Simulation summary

compound  space group  system  observed  theory  remark  result
Br4 Cl2 Pb3  #164  -  -  TASK  -  computed band gap 4.10 eV
Ru5Rh  C2/m  +1.2% biaxial strain in the (001) plane  -  r2SCAN meta-GGA  -  electronic DOS in a window of about ±0.4 eV centered on the Fermi energy 0.885 states/eV per atom; energy difference ΔE with respect to the unstrained lattice 7.378 meV per atom; average in-plane stress (σ_xx + σ_yy)/2 (tensile > 0) 7.010 GPa
Ge4 Ni4 Ti3  #71  -  -  rVV10  doubtful: it includes the strain energy of another functional's geometry  E_f -0.45 eV atom⁻¹
Ca1 Pt2 Si1 Zn1  #129  -  -  r2SCAN+D3(BJ)  -  mean atomic volume 17.5 A^3/atom
germanium diselenide  #122  at a pressure of 2 GPa  -  DFT (PBEsol)  doubtful: it relaxed to a cell whose proportions differ from the given one's by over 8%  orientationally averaged effective hole mass (harmonic average) 0.289 m0
tin monoselenide  #221  lattice fixed to that of PbSe  -  r2SCAN meta-GGA  -  mean nearest-neighbour (NN) spacing 3.263 Å; avg. NN distance at the Sn site (8 neighbors) 3.263 Å
cubic rubidium tantalate  -  -  RbTaO3 (C2/m): volume = 16.53 Å³/atom (diffraction)  DFT-LDA  -  mean atomic volume 12.7 A^3/atom
ZnC2N2S2  C2/c  -  -  B3LYP  -  computed band gap 3.86 eV
K2 O7 Pb1 Ta2  #139  -  -  DD-RSH-CAM  -  computed minimum direct band gap 5.704 eV
Ge2 Nb1 V1  #187  at a pressure of 5 GPa  -  DFT (PBEsol)  -  electronic DOS in a window of about ±0.2 eV centered on the Fermi energy 0.999 states/eV per atom; mean carrier speed at the Fermi energy 2.335 10⁵ m/s; spin polarization around the Fermi energy 50.69 %; maximum spin magnetic moment on a single atom 1.387 Bohr magnetons
Ni3 Te4  #166  at a pressure of 15 GPa  -  HISS  -  electronic DOS in a window of about ±0.2 eV centered on the Fermi energy 0.461 states/eV per atom
Cd1 Hg2 Se6 Zn3  #25  -  -  DFT (PBEsol)  doubtful: the gap is so narrow that the bands may be crossed or inverted  computed minimum direct band gap 0.135 eV